1. Ga₂Al₄N₃P₃ (Cm, monoclinic), neutral P-on-Ga antisite defect (P(Ga)) (4-fold site), 24-atom supercell: DFT-r2SCAN largest host-atom relaxation distance 0.691 Å
2. LaCoAs2 (C2/m), Cu substituting for Co, 1 in 8: DFT-r2SCAN (remark: doubtful: the cells may differ in a second way, such as a distortion that only some of them made, so their differences needn't come from the stated change) lattice parameter along the a axis 5.771 Å, b lattice parameter 5.772 Å, unit-cell parameter c 10.31 Å, ΔV_atom/V_atom 1.193 %
3. ordered NbWS₃.₅Se₀.₅ (P1, triclinic), Te at the S position (Te(S)) (site 6 of 7), substituted fraction x = 1/28: r2SCAN+D3(BJ)-ATM density of states N(E) averaged over approximately EF ± 0.4 eV 0.454 states/eV per atom
4. TlNi₃O₆ (C2/m, monoclinic): PBEsol+DMFT highest long-lived on-site d-electron moment in the paramagnetic (PM) phase 0.436 μB, largest equal-time local magnetic moment of any d shell 1.268 μB, mass enhancement m*/m 1.512
5. MoIrO₆ (P4/mnc, tetragonal), Pt at the Ir position (Pt(Ir)), substituted fraction x = 1/4: DFT (LDA) (remark: doubtful: it includes the strain energy of another functional's geometry) energy of substitution 2.30 eV
6. Sc₈As₄S₃ (C2/m, monoclinic): rSCAN (remark: doubtful: it includes the strain energy of another functional's geometry) enthalpy of formation -1.70 eV/atom
7. ordered Ga₀.₅Al₀.₂₅In₀.₂₅As₀.₇₅Sb₀.₂₅ (Cm, monoclinic): PBEsol+D3(BJ) (remark: doubtful: it includes the strain energy of another functional's geometry) energy relative to the composition-weighted average of Ga₂Al₂As₃Sb and Ga₂In₂As₃Sb in their Cmm2 forms 3.537 meV per atom
8. LiTbSe2 (R-3m), (11-20) surface, 4.0 Å film: DFT-PBEsol highest spin moment of any atom 5.858 μB
9. PtAg₅(101̄0) (P6̄2m, hexagonal), film thickness 17.0 Å: DFT-r2SCAN density of states N(E) averaged over approximately EF ± 0.2 eV 0.277 states/eV per atom
10. Co2Cu5 (I4/mmm): DFT-r2SCAN density of states N(E) averaged over approximately EF ± 0.2 eV 0.433 states/eV per atom, spin polarization around the Fermi energy -38.54 %, highest spin moment of any atom 1.897 μB
11. LaIr₂SnSb(100) (P4/nmm, tetragonal), film thickness 6.6 Å: rev-vdW-DF2 theoretical band gap Eg 0.00 eV
12. Ti2In2N (R-3m): r2SCAN+rVV10 (remark: doubtful: it includes the strain energy of another functional's geometry) enthalpy of formation -0.98 eV/atom
13. K₂MnH₆(110) (Fm3̄m, cubic), film thickness 11.4 Å: r2SCAN+rVV10 γ_surf 0.29 J/m2
14. Hg3Zn2Te5 (I-4m2): DFT-r2SCAN V/N 32.6 Å^3/atom
15. CrSi₂ (chromium disilicide) (Fddd, orthorhombic): PET-OMat-S (machine-learned potential) V/N 11.9 Å^3/atom [observed: CrSi2 (P6422): volume = 12.02 Å³/atom (diffraction)]
16. NaCdPS₄(100) (I4̄, tetragonal), film thickness 9.6 Å: HSEsol theoretical band gap Eg 3.58 eV
17. Mg₃Pt₃Al₂ (P6₃/mcm, hexagonal): SCAN+rVV10 density of states N(E) averaged over approximately EF ± 0.4 eV 0.353 states/eV per atom
18. Ni2Cu (C2/c), (001) surface, 10.1 Å film: DFT-PBEsol density of states N(E) averaged over approximately EF ± 0.2 eV 1.661 states/eV per atom, spin polarization around the Fermi energy -74.74 %, highest spin moment of any atom 0.563 μB
19. V₂Mo₂Al₃ (R3̄m, rhombohedral): vdW-DF-C09 density of states N(E) averaged over approximately EF ± 0.4 eV 0.627 states/eV per atom
20. PaP₂ (protactinium diphosphide) (P4/nmm, tetragonal), neutral P vacancy (V(P)) (8-fold site), supercell of 24 atoms, under phosphorus-rich conditions: DFT-PBEsol defect formation energy 1.85 eV
21. Au₅Zn₂Ga₂, (001) surface slab, thickness ≈ 10 Å, indices referred to the ordered cell: DFT-r2SCAN (remark: doubtful) density of states N(E) averaged over approximately EF ± 0.2 eV 0.251 states/eV per atom
22. MnRu15Si8 (Cm): optB88-vdW density of states N(E) averaged over approximately EF ± 0.4 eV 0.791 states/eV per atom, spin polarization around the Fermi energy -0.60 %, highest spin moment of any atom 2.307 μB
23. Ga2Ge2O7 (C2/m), (010) surface, 12.8 Å film: DFT-r2SCAN γ_surf 0.94 J/m2
24. CaAgBi (Cmc21): DFT-HSE06 theoretical HOMO-LUMO gap 0.122 eV